Computed values

Calculations on Fe$_2$In$_2$STe$_3$ (P3m1, no. 156) with r2SCAN (remark: doubtful: it includes the strain energy of another functional's geometry) yield a ΔH$_f$ of -0.10 eV atom⁻¹. Calculations on CuAg (P2$_1$/m, no. 11) (-0.75% uniaxial strain along [001]) with PBEsol yield a theoretical bandgap of 0.00 eV. Calculations on ScKSiSe$_2$S$_2$ (P2$_1$, no. 4) (on the lattice of KYSiSe2S2) with SCAN+rVV10 yield a hole effective mass (harmonic mean over directions) of 1.467 mₑ. With PBEsol+DMFT, we obtain for CrLi$_2$I$_4$ (C2/m, no. 12) a theoretical bandgap of 1.39 eV. Calculations on B$_6$NP$_5$ (Pmm2, no. 25) with RPA@r2SCAN yield a ΔH$_f$ of -0.43 eV atom⁻¹. With PBEsol+D3(BJ), we obtain for Sr$_2$NaKCl$_6$ (R3, no. 146) (+1.5% uniaxial strain along [11-20]) a theoretical bandgap of 5.37 eV. With TM, we obtain for Co$_6$Ti$_2$B (Fm$\bar{3}$m, no. 225) a ΔH$_f$ of -0.39 eV atom⁻¹. With WC, we obtain for DyZnSi (P-6m2) a total magnetic moment per atom of 1.61 μ_B/atom. Calculations on IrPtGeSi (Pm, no. 6) (+1.5% biaxial strain in the (010) plane) with r2SCAN yield a length of lattice vector a of 5.618 Å, a b-axis length of 3.553 Å, a c of 6.226 Å, a volumetric mass density of 13.04 g cm⁻³, an avg. NN distance r$_{NN}$ of 2.443 Å and a shortest Pt nearest-neighbour distance of 2.434 Å. Calculations on AgBC$_4$N$_4$ (P$\bar{4}$3m, no. 215) (at 6 GPa) with HSE06 yield a volume of 17.1 Å³/atom. Calculations on AlCuTe$_2$ (Pmn2$_1$, no. 31) with PBE0 (remark: doubtful: it includes the strain energy of another functional's geometry) yield an energy difference ΔE with respect to the I$\bar{4}$2d ordered configuration of 73.30 meV atom⁻¹. With SCAN+rVV10, we obtain for Sc$_2$Zn$_2$S$_2$Se$_3$ (P$\bar{3}$m1, no. 164) a hole effective mass (harmonic mean over directions) of 0.699 mₑ. Calculations on LuMg$_4$La$_3$ (P4/mmm, no. 123) (+1.5% biaxial strain in the (001) plane) with r2SCAN yield a volume of 30.2 Å³/atom. With rev-vdW-DF2, we obtain for BaFePtP2 (F222) (-4.5% uniaxial strain along [110]) a total magnetic moment per atom of 0.00 μ_B/atom. Calculations on In$_3$YC$_3$ (P6$_3$/mmc, no. 194) with PBEsol yield a conduction-band effective mass of 0.08 mₑ. With LDA, we obtain for InSbF$_6$ (C2/m, no. 12) (+3% uniaxial strain along [100], other dimensions held) a conduction-band effective mass of 0.47 mₑ. With r2SCAN, we obtain for InCoFeTi (F$\bar{4}$3m, no. 216) a density of electronic states g(E) within roughly 0.2 eV on either side of the Fermi level of 0.246 states/eV per atom, an average Fermi velocity of 1.831 10⁵ m/s, an arithmetic mean of the Voigt and Reuss shear moduli of 105.0 GPa, an E$_{VRH}$ of 265.3 GPa, a C$_{11}$ of 316.9 GPa and a C$_{12}$ of 121.5 GPa. With PBEsol, we obtain for Cu$_3$Co$_5$ (R$\bar{3}$m, no. 166) a volumetric mass density of 9.380 g cm⁻³, an avg. NN distance r$_{NN}$ of 2.471 Å, a length of lattice vector a of 4.941 Å, a c of 12.19 Å and a ⟨d⟩ from the Co site to its 12 NNs of 2.476 Å. Calculations on Ir$_3$MnNb$_2$ (Cmmm, no. 65) (spins 120° spiral) with r2SCAN yield a total magnetic moment per atom of 0.00 μ_B/atom. Calculations on Fe3Ga (Immm) with CHGNet 0.3.0 (machine-learned potential) yield a volume of 11.9 Å³/atom. In the lab, Fe3Ga (Pm-3m) shows a volume of 12.67 Å³/atom (diffraction). With PET-MAD-S 1.6 (machine-learned potential), we obtain for Au$_2$ScYGe$_2$ (P3m1, no. 156) a ΔH$_f$ of -0.85 eV atom⁻¹. With PET-OMat-S (machine-learned potential), we obtain for Fe$_6$O (P$\bar{3}$1m, no. 162) a volume of 13.9 Å³/atom. Calculations on Al$_4$CoIr$_5$ (P4/mmm, no. 123) (at 5 GPa) with PET-OMat-S (machine-learned potential) yield a volume of 13.3 Å³/atom. Calculations on Cu$_4$NbHf$_3$ (P4/mmm, no. 123) with HLE17 yield a theoretical bandgap of 0.00 eV. With r2SCAN+rVV10, we obtain for Al$_8$Y$_3$Ca (R3m, no. 160) (remark: doubtful: it includes the strain energy of another functional's geometry) a ΔH$_f$ of -0.53 eV atom⁻¹. With evGW0@r2SCAN, we obtain for ZnPb$_3$SSe$_3$ (Amm2, no. 38) (at 1.5 GPa) a theoretical E$_g$^dir of 0.755 eV. With HSE06, we obtain for RuPt4Zn (P4/mmm) a C$_{33}$ of 344.3 GPa, a C$_{44}$ of 110.8 GPa, a Poisson's ratio (Voigt–Reuss–Hill average) of 0.315, a v$_L$ (polycrystal) of 4.675 km/s, a S-wave velocity of the polycrystalline material of 2.428 km/s and a Debye temperature Θ$_D$ from the average sound velocity of 331.7 K. With r2SCAN, we obtain for Co$_6$Pd (C2/m, no. 12) a volumetric mass density of 9.500 g cm⁻³, an avg. NN distance r$_{NN}$ of 2.465 Å, a length of lattice vector a of 8.386 Å, a b-axis length of 2.546 Å, a c of 7.561 Å and a β angle of the conventional unit cell of 95.09 deg. Calculations on TiTa2Mo5 (I4/mmm) with EAM (force field) yield an arithmetic mean of the Voigt and Reuss shear moduli of 96.29 GPa, an E$_{VRH}$ of 252.6 GPa, a C$_{11}$ of 343.8 GPa, a C$_{12}$ of 164.6 GPa, a C$_{13}$ of 166.5 GPa and a C$_{33}$ of 328.5 GPa. With r2SCAN+rVV10, we obtain for CH$_7$P$_7$S$_4$ (Pc, no. 7) (remark: doubtful: it includes the strain energy of another functional's geometry) a ΔH$_f$ of 0.04 eV atom⁻¹. Calculations on TiNBr (R-3m) with rev-vdW-DF2 yield a theoretical bandgap of 0.54 eV. Calculations on Lu6O6SeS2 (P-31m) with r2SCAN-L yield a conduction-band effective mass of 0.51 mₑ.